Simulation summary

Crystal	Space group	Case	Theory	Result	experiment
Sn3PtSe8	P-3m1	-	DFT (LDA)	average volume per atom 23.5 Å³ per atom	-
GaAl2Sb3	P3m1	+0.8% biaxial strain in the (10-10) plane	HSE03	computed minimum vertical band gap 1.028 eV	-
wurtzite gallium(III) arsenide	P6<sub>3</sub>mc, #186	-	DFT-PBE	average volume per atom 23.8 Å³ per atom	GaAs (F-43m): volume = 22.59 Å³/atom (diffraction)
AlInTe<sub>3</sub>	P6<sub>3</sub>/mmc, #194	-	DFT-PBE	average volume per atom 32.3 Å³ per atom	-